Cu2CsF7 (I4/mmm) by r²SCAN -> ΔE_f -1.98 eV/atom
cobalt monoaluminide (P213) by GGA-PBE -> mean atomic volume 12.1 Å3/atom
FeBaO2F (C2221) by GGA-PBE -> density ρ 4.82 g/cc, decomposition energy ΔE_d (compound minus competing phases) 47 meV atom⁻¹, cohesive energy 5.25 eV/atom
magnesium scandium selenide (Imma) by HSE -> theoretical band-gap energy 1.56 eV; vs experimental value: MgSc2Se4 (Fd-3m): optical gap = 2.3 eV (a weak edge, below a stronger one near 2.8 eV, at 295 K, from a Tauc plot of absorption, on a powder)
inverse Heusler RhFe2Ge by GGA-PBE -> maximum magnetic moment on an individual atom 2.87 Bohr magnetons, μ_0M 1.14 T, absolute value of the spin polarization at E_F 48 %, energy of the lowest non-ferromagnetic order relative to the ferromagnetic state 104 meV per magnetic atom
CoLaBaO4 (P4/nmm) by r²SCAN -> mean atomic volume 13.6 Å3/atom
Mn3Ni6Se4S4 (R3m) by GGA-PBE -> ΔE_f -0.39 eV/atom
Sc3Te4 (R3m) by r2SCAN+rVV10 -> mean atomic volume 28.7 Å3/atom